First-principles data

Within hybrid DFT (HSE06), Sn incorporated on the Mo sublattice (site 2 of 2) in β-magnesium molybdate in C2/m (on 1 of 4 sublattice sites) is found to have a calculated maximum gap around the Fermi energy of 2.062 eV, a calculated occupied-unoccupied gap of 2.002 eV, a total spin magnetic moment of the cell of 2 μ_B and a largest atomic spin magnetic moment of 0.741 μ_B. Measurements on MgMoO4 (C2/m) find an optical gap of 4.97 eV (the energy at which the edge's Urbach tails converge, from 100 to 500 K, by optical absorption, on a single crystal).
a (11-20)-oriented Pb3Se2Sn2Te3 surface in R3m (film thickness 8.8 Å) was studied in DFT (r2SCAN), where its ionization potential equals 4.6 eV.
Within DFT (PBEsol), the (010) surface of Ag2HgSiS3Se in Cm (3.9 Å film) is found to have a surface energy of 0.4 J m-2.
The neutral N self-interstitial in HfN8Ti7 in Cmmm (32-atom simulation cell, with respect to the elemental phases) was studied in DFT-LDA (remark: doubtful: it includes the strain energy of another functional's geometry), where its E_f equals 2.6 eV.
Ti incorporated on the Zr sublattice (next to 4 Hf, 4 Zn and 4 Zr) in HfZn3Zr4 in P4/mmm (on 1 of 16 sublattice sites) was studied in r2SCAN+SOC, where its average DOS within approximately ±0.4 eV of the Fermi level equals 0.759 states/eV per atom.
Within r2SCAN+rVV10, a (10-11)-oriented Ni3Pd2 surface in R-3m (film thickness 9.0 Å) is found to have an average DOS within approximately ±0.2 eV of the Fermi level of 0.958 states/eV per atom, a spin polarization near E_F of -61.12 % and a largest atomic spin magnetic moment of 0.955 μ_B.
a (11-20)-oriented In4P4SZn surface in R3m (film thickness 4.1 Å) was studied in WC, where its electron affinity χ equals 3.6 eV.
Within DFT (PBEsol), a (100)-oriented RuTa4 surface in I4/m (film thickness 7.2 Å) is found to have a surface energy of 3.0 J m-2.
A neutral O interstitial in Au5Cu7 in C2/m (36-atom cell) was studied in r2SCAN+rVV10, where its average DOS within approximately ±0.4 eV of the Fermi level equals 0.273 states/eV per atom.
a (001)-oriented BiGaO3 surface in P21/c (film thickness 7.5 Å) was studied in vdW-DF-C09, where its calculated VBM–CBM gap equals 3.2 eV.
Within DFT (PBEsol), Sb incorporated on the S sublattice in sodium hydrogen sulfide in R3m (on 1 of 12 sublattice sites) is found to have a total spin magnetic moment of the cell of 1 μ_B and a largest atomic spin magnetic moment of 0.062 μ_B.
Br substituting for Se (4-fold site) in Mo6BiSe8 in R-3 (1 in 16) was studied in DFT (r2SCAN) (remark: doubtful: the cells may differ in a second way, such as a distortion that only some of them made, so their differences needn't come from the stated change), where its length of lattice vector a equals 9.797 angstrom, its unit cell dimension c equals 11.78 angstrom, its average nearest-neighbor distance at the 4-coordinate dopant site equals 2.714 angstrom and its per-atom volume change ΔV/V_0 equals 2.591 %.
Mo substituting for Ta (site 2 of 2) in SrTa4O11 in P6322 (1 in 8) was studied in hybrid DFT (HSE06), where its substitution energy E_sub equals 4.0 eV.
Within RPA@PBEsol, CoRhScSn in Pmmm (remark: doubtful: it includes the strain energy of another functional's geometry) is found to have an alloy formation enthalpy from the P4/mmm parent compounds ScCo2Sn and ScRh2Sn of 14.72 meV atom⁻¹.
Within DFT (PBEsol), S incorporated on the O sublattice (site 1 of 2) in barium peroxide in Cmce (on 1 of 16 sublattice sites) is found to have a substitution energy E_sub of 0.6 eV.
Within rVV10, the (010) surface of Al3As2Sb in Pmn21 (12.4 Å film) is found to have an ionization potential of 5.1 eV.
Ga3Al2B10P15 in P1 (far pair) was studied in r2SCAN+D3(BJ), where its calculated maximum gap around the Fermi energy equals 0.945 eV and its calculated occupied-unoccupied gap equals 0.945 eV.
a (101)-oriented EuFe2Si2 surface in I4/mmm (film thickness 7.3 Å) was studied in hybrid DFT (HSE06), where its average DOS within approximately ±0.2 eV of the Fermi level equals 0.327 states/eV per atom, its spin polarization near E_F equals 63.35 % and its largest atomic spin magnetic moment equals 6.785 μ_B.
Within DFT (r2SCAN), MgRuRhSi in F-43m is found to have a length of lattice vector a of 5.941 angstrom.
Within DFT (r2SCAN), Ba2Se3Sr2Te in I4/mmm is found to have an average volume per atom of 36 Å³/atom.
Nb substituting for Ta in Ta2V3Ni in R-3m (1 in 8) was studied in DFT (PBEsol), where its substitution energy E_sub equals 0.2 eV.
a (110)-oriented Al2CoNi2Pt surface in P4mm (film thickness 8.0 Å) was studied in DFT (PBEsol), where its surface energy equals 1.9 J m-2.
A neutral Zr vacancy defect (site 2 of 3) in AlC2Ta2Zr3 in P3m1 (32 atoms per supercell) was studied in DFT (r2SCAN), where its average DOS within approximately ±0.4 eV of the Fermi level equals 0.670 states/eV per atom.
Within DFT (PBEsol), Ge incorporated on the As sublattice in As2CaRu2 in I4/mmm (on 1 of 10 sublattice sites) is found to have a substitution energy E_sub of 0.1 eV.